DFT results

Calculations on α-MoSi2 (110) in I4/mmm (4.6 Å thick film) with DFT (LDA) yield a theoretical band gap of 0.00 eV.
With DFT-PBEsol, we obtain for the (11-20) surface of ScAlN2 in R-3m (6.1 Å film) a theoretical band gap of 1.19 eV.
With DFT-PBE, we obtain for rutile HfO2 (001) in P4_2/mnm (8.1 Å thick film) a theoretical band gap of 3.18 eV. In the lab, bulk HfO2 (phase not stated) shows a band gap of 5.8 eV (approximate value).
Calculations on trigonal MgZnAsCl in P3m1 with PBE+D3(BJ) yield a theoretical band gap of 0.00 eV.
Calculations on the (110) surface of ZnTe in F-43m (4.4 Å film) with HSE06@PBE yield a theoretical band gap of 3.13 eV. When bulk ZnTe (zinc blende, F-43m) is measured, the band gap is 2.25 eV.
With DFT (LDA), we obtain for orthorhombic ordered CdS0.5Se0.5 (100) in Pmn2_1 (8.3 Å thick film) a theoretical band gap of 1.61 eV.
With DFT-HSE06, we obtain for rhombohedral GeSb2Te4 in R3m a theoretical band gap of 0.38 eV.
With DFT-PBEsol, we obtain for monoclinic Al4P2AsSb in Pm a theoretical band gap of 0.45 eV.
Calculations on trigonal Ga3Al3As2PSb3 (10-10) in P31m (12.5 Å thick film) with DFT-PBE yield a theoretical band gap of 0.64 eV.
Calculations on tetragonal ordered Zr0.5Ti0.5O2 in I4_1/a with DFT-HSE06 yield a theoretical band gap of 4.80 eV. Experiment gives Zr0.5Ti0.5O2 (alloy, Pbcn) a band gap of 3.65 eV (diffuse reflectance at room temperature).
Calculations on orthorhombic ordered AlP0.5As0.5 (100) in Pmn2_1 (7.9 Å thick film) with DFT-PBEsol yield a theoretical band gap of 1.17 eV.
Calculations on a (100) film of TiNbO4 (about 10 Å thick ({110} on the underlying tetragonal axes)) with revPBE+U yield a theoretical band gap of 0.00 eV.
Calculations on HfSnSiGeO8 in I-4 with HSE06@PBE yield a theoretical band gap of 4.52 eV.
With PBE+D3(BJ), we obtain for rhombohedral CdSnP2 (11-20) in R3m (8.5 Å thick film) a theoretical band gap of 0.57 eV. In experiments on bulk CdSnP2 (I-42d), the band gap is 1.17 eV.
With HSE06@PBE, we obtain for orthorhombic ZnSiN2 (010) (12.6 Å thick film) a theoretical band gap of 3.86 eV.
Calculations on luzonite-type In0.25Ga0.75P in P-43m with PBE0@PBE yield a theoretical band gap of 2.45 eV.